Simulation summary

1. CsCu2Br3 (#63), -3.6% biaxial strain parallel to (001): GGA-PBE E_strain 3.178 meV atom⁻¹, mean in-plane normal stress in the tension-positive convention -0.415 GPa
2. CdMgSSe (#156), +1.5% biaxial strain parallel to (11-20): rSCAN hole eff. mass (directional harmonic avg.) 0.474 m_e
3. GeSnF2I2, free-standing 2D crystal: DFT-LDA (remark: doubtful) conduction band minimum below the vacuum level 4.71 eV
4. ZrSi2 (#139): PET-OMat-S (machine-learned potential) ΔH_f -0.40 eV/atom; vs measured: ZrSi2 (C49, Cmcm): formation enthalpy -159 kJ/mol, or -0.549 eV/atom (298 K)
5. Al2NP (P3m1), +2% biaxial strain in the (0001) plane, other dimensions held: PET-MAD-S 1.6 (machine-learned potential) E_strain 9.362 meV atom⁻¹, mean in-plane normal stress in the tension-positive convention 4.748 GPa
6. LuWAs3 (#167): GGA-PBEsol cell parameter a 7.168 Å, c-axis lattice parameter 13.96 Å, mass density 9.359 g/cm³, average nearest-neighbour interatomic distance 2.560 Å, shortest As nearest-neighbour distance 2.500 Å, longest As bond length in the first coordination shell 2.799 Å
7. V6GeSi (#200), +1.2% uniaxial deformation along [001]: SevenNet-l3i5 (machine-learned potential) mean atomic volume 13.3 Å³ per atom
8. PbSn2C3 (P3m1): GGA-PBE bulk modulus B_0 103 GPa
9. ZrTiN2 (#166), P = 20 GPa: GGA-PBE mean atomic volume 10.2 Å³ per atom
10. GeBi2Te4 (I-4m2): PET-OMat-S (machine-learned potential) (remark: without LO-TO splitting) ω_max(Γ) 105 1/cm; vs measured: GeBi2Te4 (R-3m): highest zone-centre phonon 152 cm⁻¹ (single crystal, 300 K, Raman scattering)
11. Nb2O5 (#55), -0.75% biaxial strain parallel to (001): GGA-PBE longest Nb bond length in the first coordination shell 2.105 Å, strain perpendicular to the (001) plane -0.221 %
12. TaWMo6 (Pm), -0.5% biaxial strain in the (001) plane: PET-OMAD-S (machine-learned potential) mean atomic volume 15.6 Å³ per atom
13. NaBiO3 (#161), relaxed from R3c: r²SCAN (remark: doubtful) c-axis lattice parameter 14.17 Å
14. rock-salt CdSe, relaxed from the rocksalt structure: WC (remark: doubtful: it includes the strain energy of another functional's geometry) energy relative to wurtzite 82.68 meV atom⁻¹
15. Sr5Re5Si6 (#8): GGA-PBE electronic DOS in a window of about ±0.4 eV centered on the Fermi energy 0.606 states/eV per atom
16. Mn2HfTiO6 (#146), -0.5% biaxial strain parallel to (0001): GGA-PBEsol net magnetization 0.00 μB per atom
17. Pd3Au3Sn2 (Pmm2), -2.4% biaxial strain in the (001) plane, other dimensions held: r²SCAN electronic DOS in a window of about ±0.2 eV centered on the Fermi energy 0.357 states/eV per atom, mean in-plane normal stress in the tension-positive convention -8.481 GPa
18. cubic perovskite SrRuO3: WC mean atomic volume 12.1 Å³ per atom; vs measured: SrRuO3 (Pnma): volume 12.08 Å³/atom (diffraction)
19. MnFeNi2 (#47): rSCAN net magnetization 2.06 μB per atom
20. In2SeS (P-6m2): PET-OMat-S+D3(BJ) (machine-learned potential) lowest optical phonon frequency at Γ (imaginary shown as negative) 18.74 1/cm
21. SnSi2 (#164), cell parameters taken from GeSi2: DFT-LDA calculated band gap 0.00 eV
22. Hf3ZrS3Se5 (#156), +1.2% biaxial strain parallel to (0001): PBE+D3(BJ) hole eff. mass (directional harmonic avg.) 0.262 m_e, E_strain 3.026 meV atom⁻¹, mean in-plane normal stress in the tension-positive convention 1.746 GPa
23. TiO2 (#137), P = 8 GPa: LAK calculated E_g (direct) 3.057 eV; vs measured: TiO2 (anatase, I41/amd) at ambient pressure: smallest direct gap 3.5 eV
24. TaCr3O8 (#7): PBE+U cell parameter a 4.456 Å, unit-cell parameter b 5.831 Å, c-axis lattice parameter 9.998 Å, conventional unit cell angle β 90.20 deg